Y2PtGa [Amm2] by PET-OMat-S (machine-learned potential) → volume 23 Å³ per atom
TiV$_{5}$ [P2/m] by BEEF-vdW → volume 14 Å³ per atom
Pb$_{3}$CdSnS$_{5}$ [R3m] by r2SCAN-L → volume 25 Å³ per atom
TiNb2Ru3 [P4/mmm] by GGA-PBEsol → volume 15 Å³ per atom
RuNi$_{5}$Sn$_{2}$ [I4/mmm] by r²SCAN → volume 13 Å³ per atom
YScPt [P4/nmm] by GGA-PBEsol → volume 22 Å³ per atom
GaP [P4$_{2}$/mnm] by SevenNet-l3i5 (machine-learned potential) → volume 22 Å³ per atom; vs experimental value: GaP (F-43m): volume 20.24 Å³/atom (diffraction)
Pt$_{2}$CuAl [P4/mmm] by AM05 → volume 14 Å³ per atom
Ba$_{2}$CuZn [R3m] by rVV10 → volume 37 Å³ per atom
SrPtAs [P6$_{3}$/mmc] by rSCAN → volume 24 Å³ per atom
Pb2Ge2STe3 [R3m], +3.6% biaxial strain in the (0001) plane by GGA-PBEsol → volume 29 Å³ per atom
In$_{2}$Al$_{2}$P$_{3}$Sb [Pmm2] by GGA-PBEsol → volume 25 Å³ per atom
TiIr [Cmcm] by vdW-DF-C09 → volume 15 Å³ per atom; vs experimental value: TiIr (P4/mmm): volume 15.21 Å³/atom (diffraction)
beta-PbO$_{2}$ [P4$_{2}$/mnm] by HSE → volume 14 Å³ per atom; vs experimental value: volume 13.87 Å³/atom (diffraction)
MgPt6Ag [Fm-3m] by PET-OMAD-S (machine-learned potential) → volume 15 Å³ per atom
Mn$_{8}$CN [Fm$\bar{3}$m] by r²SCAN → volume 13 Å³ per atom
gamma-Nb4N3 [I4/mmm] by r²SCAN → volume 12 Å³ per atom
BeTe [F-43m] by GGA-PBEsol → volume 22 Å³ per atom
Cu$_{2}$HfS$_{3}$ [C2/m] by GGA-PBEsol → volume 18 Å³ per atom
FeSnSi [I4/mmm] by GAM → volume 15 Å³ per atom
Ca$_{3}$Mg [P6$_{3}$/mmc] by PET-OMAD-S (machine-learned potential) → volume 35 Å³ per atom
Nb$_{3}$In [Cmmm] by optB86b-vdW → volume 19 Å³ per atom; vs experimental value: Nb3In (Pm-3n): volume 18.64 Å³/atom (diffraction)
KLaO$_{2}$ [R$\bar{3}$m], 2.5 GPa by PET-MAD-S 1.6 (machine-learned potential) → volume 18 Å³ per atom; vs experimental value: KLaO2 (R-3m) at ambient pressure: volume 18.49 Å³/atom (diffraction)
sinoite (Si$_{2}$N$_{2}$O), under biaxial strain of -1.5% in the (010) plane by PET-OMAD-S (machine-learned potential) → volume 12 Å³ per atom; vs experimental value: unstrained Si2N2O (Cmc21): volume 11.81 Å³/atom (diffraction)